Simulation summary

- monoclinic C2GePb3 [P21]: PBE+D3 density of states N(E) averaged over approximately E_F ± 0.4 eV 0.214 states/eV per atom
- trigonal S2Se4Sn2Ti [P3m1], +1% uniaxial strain along [11-20]: LDA strain-induced change in total energy 0.786 meV atom⁻¹, uniaxial normal stress (compression negative) 1.103 GPa
- tetragonal strontium hafnium tin oxide (Sr2HfSnO6) [I4/m]: r²SCAN E_f -3.14 eV atom⁻¹
- O3-type NaCrS2 [R-3m]: PET-OMat-S (machine-learned potential) (remark: without LO-TO splitting) ω_max(Γ) 310 cm-1
- rhombohedral lithium tantalum vanadium oxide (Li2TaVO6) [R-3]: GGA-PBEsol calculated min. direct gap 1.560 eV
- hexagonal Hf3N8Si3 [P-6]: GGA-PBEsol electron effective mass m* 0.42 m_e
- CuPt-ordered In0.5Ga0.5P [R3m], +1% uniaxial strain along [0001]: PET-OMat-S (machine-learned potential) volume per atom 23.8 Å³/atom
- monoclinic gallium aluminum nitride (Ga5AlN6) [Cm], -3.6% uniaxial strain along [010]: SevenNet-l3i5 (machine-learned potential) strain-induced change in total energy 12.95 meV atom⁻¹, uniaxial normal stress (compression negative) -10.15 GPa
- sillimanite (Al2SiO5) [Pnma]: GGA-PBE ρ_calc 3.132 g cm⁻³, average nearest-neighbour interatomic distance 1.692 Å, a-axis lattice constant 7.788 Å, b-axis lattice constant 5.821 Å, lattice parameter c 7.580 Å, avg. 1NN shell distance (Al site) 1.873 Å; vs experimental value: density = 3.25 g/cm³ (sillimanite, 293 K), a = 7.49 Å (sillimanite, approximate, on the paper's own axes)
- orthorhombic barium titanium tin oxide (Ba3Ti2SnO9) [Pmm2], +4.5% uniaxial strain along [010]: revTPSS (remark: doubtful) directionally averaged hole effective mass (harmonic mean) 1.157 m_e
- tetragonal K2NbO6Sb [P4/mmm]: GGA-PBEsol a-axis lattice constant 3.987 Å, lattice parameter c 7.939 Å, ρ_calc 5.118 g cm⁻³, average nearest-neighbour interatomic distance 2.152 Å, shortest bond length from O to its first coordination sphere 1.979 Å, longest O–neighbour distance in the first coordination sphere 1.993 Å
- rock-salt gallium(III) arsenide [Fm-3m]: CHGNet 0.3.0 (machine-learned potential) θ_D^el 154.4 K; vs experimental value: GaAs (zincblende, F-43m): Debye temperature = 344 K (300 K)
- NbWMo2 [Cmm2], -3% uniaxial strain along [100]: GGA-PBE density of states N(E) averaged over approximately E_F ± 0.2 eV 0.483 states/eV per atom, average Fermi velocity 7.100 10⁵ m/s, strain-induced change in total energy 18.44 meV atom⁻¹, uniaxial normal stress (compression negative) -11.91 GPa
- monoclinic zirconium cobalt nickel silicide (Zr4CoNi3Si4) [Pm]: GGA-PBE avg. NN distance at the Zr site (11 neighbors) 2.857 Å
- wurtzite cadmium sulphide [P63mc]: PET-MAD-S 1.6+D3(BJ) (machine-learned potential) minimum optical phonon frequency ω_min at the Γ point (imaginary modes negative) 38.56 cm-1
- tetragonal MgV4Ru intermetallic [I4/mcm]: GGA-PBE net spin moment 0.00 μ_B/atom
- SnSiO4 [Cmmm]: GGA-PBEsol minimum optical phonon frequency ω_min at the Γ point (imaginary modes negative) 134.9 cm-1
- cubic La3Tl intermetallic [Pm-3m]: SevenNet-l3i5 (machine-learned potential) volume per atom 32.9 Å³/atom; vs experimental value: volume = 33.75 Å³/atom (diffraction)
- trigonal Cu2CoAl intermetallic [P3m1], on the lattice of Ir2CoAl: GGA-PBEsol (remark: doubtful) net spin moment 0.30 μ_B/atom
- trigonal yttria (Y2O3) [P-3m1], on the lattice of La2O3: GGA-PBE average nearest-neighbour interatomic distance 2.435 Å, avg. NN distance at the Y site (7 neighbors) 2.539 Å
- rhombohedral cadmium manganese sulfide (CdMnS2) [R-3m]: GGA-PBE largest local magnetic moment (spin contribution) 4.286 μB
- rhombohedral Au3Ca2O8Sb3 [R32]: GGA-PBE density of states N(E) averaged over approximately E_F ± 0.4 eV 0.359 states/eV per atom
- monoclinic ordered Mg0.5Hg0.5WO4 [P2]: PET-OMat-S (machine-learned potential) bulk modulus 116 GPa
- NiCoSi [F-43m]: GGA-PBE calculated energy gap 0.00 eV
- rhombohedral lithium cobalt fluoride (Li3CoF6) [R-3]: PET-OMat-S (machine-learned potential) volume per atom 10.2 Å³/atom
- CsSnF3 [Pm-3m]: GGA-PBE (remark: doubtful: it includes the strain energy of another functional's geometry) E_f -2.43 eV atom⁻¹
- α-magnesium metal, -3.6% biaxial strain in the (11-20) plane: MEAM (force field) (remark: without LO-TO splitting) ω_max(Γ) 281 cm-1; vs experimental value: unstrained Mg (hcp, P63/mmc): highest zone-centre phonon = 7.23 THz (290 K, Γ3+ mode, from force-constant fit to measured phonon data)
- orthorhombic silicon carbide (SiC) [Pmm2], +2.4% biaxial strain in the (010) plane, other dimensions held: GGA-PBE (remark: doubtful) strain-induced change in total energy 15.41 meV atom⁻¹
- HfTi2TaSi4 [Pmmm], at 12 GPa: LAK density of states N(E) averaged over approximately E_F ± 0.2 eV 0.482 states/eV per atom
- hafnium nitride bromide (HfNBr), two-dimensional structure: GGA-PBE minimum optical phonon frequency ω_min at the Γ point (imaginary modes negative) 47.50 cm-1
- TiVO4 [I-4m2], +1.5% biaxial strain in the (110) plane: GGA-PBEsol net spin moment 0.16 μ_B/atom
- trigonal C5PbSi5Sn [P3m1], on the lattice of GeSi5C5Sn: GGA-PBEsol average nearest-neighbour interatomic distance 1.927 Å, avg. NN distance at the Pb site (4 neighbors) 2.679 Å